{"formula": "CsRbCu2BrCl3", "sg": "#8", "xc": "DFT (PBEsol)", "V/N [A^3/atom]": 27.3}
{"formula": "lead oxide Pb2O3", "sg": "#14", "case": "+1% uniaxial deformation along [100]", "xc": "r2SCAN+rVV10", "V/N [A^3/atom]": 15.4, "experiment": "unstrained Pb2O3 (P21/c): volume 15.28 Å³/atom (diffraction)"}